DFT results

Formula & Symmetry & Case & Method & Result & measured \\
\hline
MgNiAs$_{2}$O$_{6}$ & P1 & - & r²SCAN+U & shear modulus 49 GPa; Young's modulus 126 GPa & - \\
Ni$_{5}$Al$_{2}$ & Cccm & - & DFT (r2SCAN) & density 7.19 g/cm³; energy above competing phases 105 meV/atom; cohesive energy 4.70 eV/atom; states at Fermi level 0.50 per eV per atom & - \\
Y2Ni4GeP3 & P4mm & - & DFT (r2SCAN) & bulk modulus 148 GPa & - \\
AlB & R3m & - & DFT (r2SCAN) & shear modulus 84 GPa; Young's modulus 209 GPa & - \\
wurtzite boron phosphide & P6$_{3}$mc & - & DFT (r2SCAN) & bulk modulus 170 GPa & BP (F-43m): bulk modulus 172 GPa \\
Sr3CuRhO6 & C2/c & - & DFT (r2SCAN) & bulk modulus 109 GPa & - \\
GeI$_{3}$ & Pnma & (101) slab & r²SCAN+rVV10 & surface energy 0.11 J/m2 & - \\
Ti$_{6}$In$_{2}$O & C2/m & - & DFT (r2SCAN) & density 6.03 g/cm³; energy above competing phases -27 meV/atom; cohesive energy 4.81 eV/atom; states at Fermi level 0.47 per eV per atom & - \\